Calculated properties

DFT (PBE) run on ZrGeTe4 in Cmc21, neutral Te vacancy (site 1 of 4), 36-atom cell finished: calculated widest gap near the Fermi level = 0.574 eV, calculated gap between filled and empty levels = 0.574 eV; vs observed: ZrGeTe4 (Cmc21): optical gap 0.5 eV (roughly, an indirect gap, at room temperature, from a Tauc plot, on bulk flakes)
PW91 run on Ni2CoSi6 in I4/mmm, No. 139, (100)-oriented surface, 7.6 Å slab (remark: doubtful: it includes the strain energy of another functional's geometry) finished: surface energy = 1.39 J/m2
optB88-vdW run on Ta3W4 in R3, neutral W-on-Ta antisite, 35-atom cell, W-rich (remark: doubtful: it includes the strain energy of another functional's geometry) finished: formation energy = -0.34 eV
DFT (PBE) run on nickel trialuminide (NiAl3) in Cmmm, No. 65, cadmium at the aluminum position (next to 10 Al and 2 Ni), 1/24 substitution (remark: doubtful: it includes the strain energy of another functional's geometry) finished: substitution energy = 1.16 eV
DFT (PBEsol) run on Ga6InAs2Sb5 in R3m, No. 160, cadmium at the gallium position (site 6 of 6), 5.56% Cd-doped (remark: doubtful) finished: calculated gap between filled and empty levels = 0.000 eV
DFT (PBEsol) run on GaAl2AsSb2 in Imm2 finished: formation energy = -0.19 eV/atom
PBE+D3(BJ) run on AlGaP2 in P3m1, No. 156, neutral aluminum vacancy, supercell of 36 atoms finished: net spin moment of the cell = 1.074 μB, largest spin moment on one atom = 0.436 μB
DFT (PBEsol) run on AlInN2 in I-42d, No. 122, neutral indium vacancy, supercell of 32 atoms finished: net spin moment of the cell = 0.999 μB, largest spin moment on one atom = 0.160 μB
DFT-LDA run on ε-gallium monoselenide, neutral interstitial fluorine, supercell of 32 atoms (remark: doubtful) finished: net spin moment of the cell = 0.000 μB, largest spin moment on one atom = 0.000 μB
PET-MAD-S 1.6 (machine-learned potential) run on Cs2Pd2PtS4 in Fmmm finished: shear modulus (Hill average) = 10.38 GPa, Young's modulus (Hill average) = 27.39 GPa, highest zone-centre vibration of the computed cell = 361.5 cm⁻¹, energy of mixing from Cs2Pt3S4 and Cs2Pd3S4 in the Fmmm structure = -2.954 meV/atom, Poisson's ratio (Hill average) = 0.320, longitudinal speed of sound in a polycrystal = 2.683 km/s
DFT (PBEsol) run on L10 MnGa in P4/mmm, (101) surface, 8.7 Å film (remark: doubtful: it includes the strain energy of another functional's geometry) finished: surface energy = 1.68 J/m2
DFT (r2SCAN) run on hafnium zirconate (HfZrO4) in P-4m2, No. 115, neutral interstitial zirconium, supercell of 24 atoms finished: largest shift of a host atom = 0.189 Å
rigid-ion Morse (force field) run on high-temperature clinoenstatite (magnesium metasilicate), (001)-oriented surface, 7.4 Å slab finished: surface energy = 1.62 J/m2
DFT-LDA run on CrMo3C2N2 in P-6m2, (11-20) surface, 7.1 Å film (remark: doubtful) finished: work function = 4.45 eV
DFT (PBE) run on WSiC2 in P3m1, No. 156, neutral tungsten vacancy (site 2 of 3), supercell of 48 atoms (remark: doubtful: the cell isn't fully relaxed) finished: density of states within about 0.4 eV of the Fermi level = 0.364 states/eV per atom
DFT (r2SCAN) run on NbZr2CN2 in Imm2, No. 44, (010)-oriented surface, 9.1 Å slab finished: work function = 2.59 eV
DFT (PBEsol) run on NiMoSi in F-43m, No. 216, (110)-oriented surface, 5.9 Å slab finished: density of states within about 0.2 eV of the Fermi level = 0.843 states/eV per atom, spin polarisation near the Fermi level = 44.91 %, largest spin moment on one atom = 0.707 μB
DFT-LDA run on Ga4AlSb5 in Imm2, (100) surface, 8.8 Å film (remark: doubtful: it includes the strain energy of another functional's geometry) finished: surface energy = 0.66 J/m2
HSE06@PBE run on Ga2AlAs3 in Imm2, (100) surface, 8.1 Å film finished: ionization energy = 5.48 eV
DFT-LDA run on KLiMnO2 in C2/m finished: lattice constant a = 10.69 Å, lattice constant b = 3.346 Å, lattice constant c = 8.149 Å
WC run on face-centered cubic gold, indium substitutional, 3.7% In-doped (remark: doubtful: the k-mesh, or the interpolation on it, may be too coarse) finished: density of states within about 0.4 eV of the Fermi level = 0.315 states/eV per atom
SevenNet-0 (machine-learned potential) run on α-nickel sulphide in P6_3/mmc, No. 194, (10-10)-oriented surface, 6.0 Å slab finished: surface energy = 0.14 J/m2
DFT (PBEsol) run on WMo2ZrTe8 in Pm, No. 6 finished: calculated band gap = 0.00 eV
optB88-vdW run on TiCs2BrI2Cl3 in Cm, No. 8 finished: hole mass (harmonic mean over directions) = 0.637 m_e, energy of mixing from Cs2TiBrI5 and Cs2TiBrCl5 in the I4mm structure = 19.61 meV/atom